First-principles data

1. WS2 (R-3m), gap: HSE06, wavelength: 589, thickness: 500: an independent-particle absorption spectrum (r²SCAN+D4, shifted to HSE06's gap) (remark: on HSE06's gap) α at λ = 589 nm 0.00 per μm, theoretical maximum solar cell efficiency for a film 500 nm thick 12.3 %, n(589 nm) 3.74, optical birefringence at 589 nm 1.277 [measured: WS2 (P63/mmc): size of the birefringence = 1.31 (roughly, optically negative, for light of 1,550 nm, by spectroscopic ellipsometry, on exfoliated multilayer flakes); WS2 (layered, uniaxial, P63/mmc): refractive index = 2.44 (at 1550 nm, along c, spectroscopic ellipsometry)]
2. BaKPS4 (#62): r²SCAN+rVV10 with independent particles and HSE06's gap α at λ = 589 nm 0.00 per μm
3. hexagonal yttrium monoaluminate: an independent-particle absorption spectrum (r²SCAN, shifted to HSE06's gap) α at λ = 589 nm 0.00 per μm, optical birefringence at 589 nm 0.046, calculated absorption onset offset E_onset − E_g 0.56 eV [measured: YAlO3 (Pnma): size of the birefringence = 0.017 (single crystal, at 589 nm)]